Computed values

According to HSE06, neutral antisite copper on the silicon sublattice (next to 4 Cu and 4 Zr) in tetragonal ZrNbCu2Si4 [P4mm, tetragonal] (32-atom cell) has a DOS near E_F (about ±0.4 eV) of 0.252 states/eV per atom. According to PBEsol, tetragonal SrZrPd2 [P4/mmm, tetragonal] has an elastic-constant Debye temperature T_D of 243.4 K. According to PBEsol, nitrogen replacing oxygen (next to 2 Ge) in melilite-type Ba2CuGe2O7 (1 in 28) has a substitutional energy of 4.42 eV. At the BEEF-vdW level, the (001) surface of MgY2Te4 [C2/m] (13.1 Å film) shows an ionization potential (IP) of 4.84 eV. According to PBEsol, the (100) surface of Rb2CaCl2I2 [I4/mmm] (5.3 Å film) has an ionization potential (IP) of 5.83 eV. According to PBEsol, a (11-20)-oriented surface of hexagonal IrB [P-6m2, hexagonal] (7.5 Å film) has a DOS near E_F (about ±0.2 eV) of 0.472 states/eV per atom. At the PBEsol level, a (001)-oriented surface of triclinic SnZnO2 [P-1, triclinic] (13.3 Å film) shows an ionization potential (IP) of 5.35 eV. According to r2SCAN, tin replacing gallium (site 2 of 3) in monoclinic In4Ga3AlSb8 [Cm, monoclinic] (1 in 6) (remark: doubtful) has a substitutional energy of 0.74 eV. At the r2SCAN level, ruthenium replacing iridium in D019 WIr3 (1 in 18) shows a substitutional energy of -0.06 eV. According to SevenNet-l3i5 (machine-learned potential), the (100) surface of Pd8CuIn2 [C2/m] (20.0 Å film) has a surface formation energy of 1.25 J m⁻². At the HSEsol+SOC level, a (10-11)-oriented surface of trigonal BaAl2Ti2O8 [P-3, trigonal] (8.2 Å film) shows an ionization potential (IP) of 7.64 eV. At the HSE06 level, a (010)-oriented surface of monoclinic Rb2AgCl7 [C2/m, monoclinic] (13.7 Å film) shows a surface formation energy of 0.10 J m⁻². According to LDA, the (110) surface of ZrAg5 [P4/mmm] (8.3 Å film) (remark: doubtful: it includes the strain energy of another functional's geometry) has a surface formation energy of 1.61 J m⁻². According to HSE06, MgVO3 [Cmcm] has a calculated E_gap of 3.84 eV. At the PET-OMat-S (machine-learned potential) level, tetragonal Al2TeSe4 [I4/m, tetragonal] shows a ΔE_f of -0.62 eV atom⁻¹. According to r²SCAN+SOC, a (110)-oriented surface of tetragonal Ca2LaCu [P4mm, tetragonal] (10.2 Å film) has a workfunction of 2.85 eV. According to PBEsol, a (11-20)-oriented surface of trigonal CsScMnBr6 [P312, trigonal] (10.2 Å film) has a surface formation energy of 0.16 J m⁻². At the rev-vdW-DF2+SOC level, the (100) surface of Ta4Cr [I4/m] (3.6 Å film) (remark: doubtful: it includes the strain energy of another functional's geometry) shows a surface formation energy of 2.92 J m⁻². According to HSE06, tetragonal ZrTiNb2Ni4Si8 [I4mm, tetragonal] has a calculated E_gap of 0.00 eV. According to LDA, a (001)-oriented surface of pyrite-type PdSe2 (6.2 Å film) has a workfunction of 5.42 eV. As measured, PdSe2 (puckered pentagonal layered, Pbca) has a work function of 4.88 eV (film, 20 layers, Kelvin probe force microscopy). According to r2SCAN, yttrium replacing lanthanum in tetragonal LaRuFeSi2 [I-4m2, tetragonal] (1 in 5) has a DOS near E_F (about ±0.4 eV) of 0.628 states/eV per atom. At the PBEsol level, a (10-10)-oriented surface of trigonal Ti2Rh3Cu [P-3m1, trigonal] (3.7 Å film) shows a surface formation energy of 2.52 J m⁻². According to PBEsol, a (0001)-oriented surface of hexagonal Pd3Cu [P63/mmc, hexagonal] (4.4 Å film) has a surface formation energy of 1.61 J m⁻². According to PET-OMat-S (machine-learned potential), monoclinic Ta8NbV5 [Pm, monoclinic] has a modulus of rigidity (Hill average) of 27.26 GPa, a Young's modulus (Voigt–Reuss–Hill average) of 77.76 GPa, an ω_max(Γ) of the simulation cell of 211.0 cm⁻¹, a mixing enthalpy with respect to R-3m Ta4Nb3 and R-3m Ta4V3 of 6.590 meV/atom, a Poisson's ratio (Voigt–Reuss–Hill average) of 0.426 and a polycrystalline P-wave velocity of 4.070 km/s. According to SevenNet-0 (machine-learned potential), trigonal CsLiTeCl6 [P312, trigonal] has a cell volume per atom of 33.9 Å3/atom. At the r²SCAN+D3(BJ) level, mercury replacing indium (6-fold site) in hexagonal ZnIn2S4 [P-3m1, trigonal] (1 in 12) (remark: doubtful: the moment doesn't fit the electron count, so bands are partly filled on this k-mesh) shows a total spin moment m_s of the cell of 0.582 μ_B and a highest spin moment of any atom of 0.085 μ_B. At the rMS-RPBEl level, a (010)-oriented surface of monoclinic Cs2PbSbH [P21/m, monoclinic] (7.0 Å film) shows an ionization potential (IP) of 2.89 eV. At the BEEF-vdW level, Sn substituting for Zn (site 1 of 5) in CuZn15 [P-6m2] (1 in 45) (remark: doubtful: it includes the strain energy of another functional's geometry) shows a substitutional energy of 0.90 eV. According to r²SCAN+SOC, Y3CTe [Cmcm] (remark: doubtful: it includes the strain energy of another functional's geometry) has a ΔE_f of -0.95 eV atom⁻¹. At the HSE06 level, rhombohedral PdNiF6 [R-3, rhombohedral] shows a calculated E_gap of 3.56 eV. At the r2SCAN level, potassium replacing barium in orthorhombic BaCO3 [Ama2, orthorhombic] (12.5% K) shows a total spin moment m_s of the cell of 1 μ_B and a highest spin moment of any atom of 0.053 μ_B. At the r²SCAN0 level, orthorhombic CdSnSCl2 [Cmcm, orthorhombic] shows a calculated max. energy gap near E_F of 4.459 eV and a calculated gap between the highest occupied and lowest unoccupied levels of 4.459 eV. Experiment gives CdSnSCl2 (orthorhombic) a band gap of 2.87 eV.